Calculated properties

B3PW91 predicts that trigonal B₂NP (P3m1) ([11̄00] axis strained uniaxially by -0.5%) has a calculated direct gap Eg,dir of 2.360 eV.

PET-OMAD-S+D3(BJ) (machine-learned potential) predicts that CuAu-ordered Ga₂PAs has an elastic constant C44 of 52.84 GPa, a νH of 0.276, a Vickers hardness (empirical model) of 6.004 GPa, a polycrystalline longitudinal elastic wave velocity vl of 5.112 km/s, a polycrystalline transverse sound velocity of 2.845 km/s and a Debye temperature ΘD from the average sound velocity of 343.3 K.

GGA-PBE predicts that monoclinic GeSi₃ (Pm) (-4.5% isotropic strain within the (001) plane) has a unit cell dimension a of 6.475 Å, a unit cell dimension b of 3.747 Å, a lattice parameter c of 9.796 Å, a density ρ of 3.288 g/cc, an average nearest-neighbor distance of 2.319 Å and a d_min(Ge–first shell) of 2.347 Å.

GGA-PBEsol predicts that orthorhombic Ba₂ScTaO₆ (Pmm2) (remark: doubtful) has an average high-frequency dielectric constant of 5.138 and a directionally averaged long-wavelength refractive index of 2.267.

GGA-PBEsol predicts that cubic Li₂S (Fm3̄m) (in the unit cell of Li₂Se) (remark: without LO-TO splitting) has a highest phonon wavenumber at q = 0 (without LO–TO splitting) of 318 cm-1. Experiment gives unstrained Li2S (Fm-3m) a highest zone-centre phonon of 373 cm⁻¹ (powder, Raman spectroscopy).

GGA-PBEsol gives monoclinic TiNiGeSi (Pm) ([100] axis strained uniaxially by +1%) an electronic density of states near the Fermi level (within about 0.2 eV) of 0.589 states/eV per atom, a strain energy of 0.635 meV per atom and a uniaxial tensile stress (negative in compression) of 1.666 GPa.

TPSS gives hcp Re (P6₃/mmc) (P = 5 GPa) an electronic density of states near the Fermi level (within about 0.2 eV) of 0.829 states/eV per atom and a Fermi-surface average of vF of 5.560 10⁵ m/s.

GGA-PBE predicts that tetragonal Li₂ZnSnS₄ (I4̄2m) ([100] axis strained uniaxially by -0.75%) has a lattice parameter c of 11.59 Å, a density ρ of 3.132 g/cc, an average nearest-neighbor distance of 2.393 Å, a d_min(Sn–first shell) of 2.435 Å, a distance from tin to the furthest atom in its first coordination sphere of 2.435 Å and a mean transverse strain ε_trans of 0.300 %. Experiment gives unstrained Li2ZnSnS4 (phase not stated) a density of 3.173 g/cm³ (calculated from X-ray cell).

PBE+U predicts that monoclinic Cs₂VFeF₈ (P2/c) has an E_f of -3.04 eV/atom.

r²SCAN gives 4H-Ge (P63/mmc) a Hill-averaged shear modulus GH of 55.17 GPa, an aggregate Young's modulus Y (VRH) of 132.7 GPa, an elastic constant C11 of 154.1 GPa, an elastic constant C12 of 41.39 GPa and an elastic constant C13 of 26.29 GPa. When Ge (Fd-3m) is measured, the Young's modulus is 141 GPa (single crystal). When Ge (diamond cubic, Fd-3m) is measured, the shear modulus is 52 GPa (300 K, square root of c44(c11-c12)/2 from single-crystal constants).

GGA-PBEsol gives trigonal Al₃P₂As (P3m1) ([0001] axis strained uniaxially by +1.5%) a mean transverse strain ε_trans of -0.315 %.

GGA-PBE predicts that orthorhombic SnTeO₄ (Cmmm) has an electron band mass of 0.42 m_0.

r²SCAN gives tetragonal SnSe (P4₂/mmc) a Debye temperature ΘD from the average sound velocity of 122.9 K. Measurements on SnSe (Pnma) find a Debye temperature of 142 K (300 K, from elastic constants, from measured mean sound velocity, ultrasonic pulse-echo).

GW (G0W0 from PBE) predicts that rock-salt PbTe (Fm-3m) (-1.2% uniaxial strain along [001]) has a calculated direct gap Eg,dir of 1.019 eV. When unstrained PbTe (rocksalt, Fm-3m) is measured, the smallest direct gap is 0.32 eV (300 K, direct).

GGA-PBEsol gives tetragonal Ga₃AsSb₂ (I4̄m2) a cell volume per atom of 26.6 A^3/atom.

GGA-PBEsol predicts that orthorhombic Cd₂ZnS₂Se (Imm2) has an E_f of -0.65 eV/atom.

PBEsol0 gives α-GeTe (R3m) a calculated direct gap Eg,dir of 1.625 eV.

GGA-PBE predicts that orthorhombic GeSi₅ (Imm2) has a cell volume per atom of 21.3 A^3/atom.

GGA-PBEsol predicts that half-Heusler YNiBi has a Hill-averaged shear modulus GH of 55.26 GPa, an aggregate Young's modulus Y (VRH) of 137.7 GPa, an elastic constant C11 of 185.1 GPa, an elastic constant C12 of 43.22 GPa, an elastic constant C44 of 46.71 GPa and a νH of 0.246.

HSE06@PBE predicts that MoSeTe (P63mc) (at 8 GPa) has a calculated direct gap Eg,dir of 1.641 eV.

GGA-PBE predicts that monoclinic MgZn₇O₈ (Pm) ([010] axis strained uniaxially by -0.8%) has a cell volume per atom of 12.3 A^3/atom.

r²SCAN predicts that a sheet of Ga₂SeTe₂ has an electronic density of states near the Fermi level (within about 0.2 eV) of 0.346 states/eV per atom.

GGA-PBE gives cubic Nb₄C₃N (Pm3̄m) (remark: doubtful: it includes the strain energy of another functional's geometry) an E_f of -0.70 eV/atom.

GFN1-xTB (tight binding) predicts that orthorhombic Ga₃Al₃NAs₅ (Pmm2) has a Debye temperature ΘD from the average sound velocity of 303.4 K.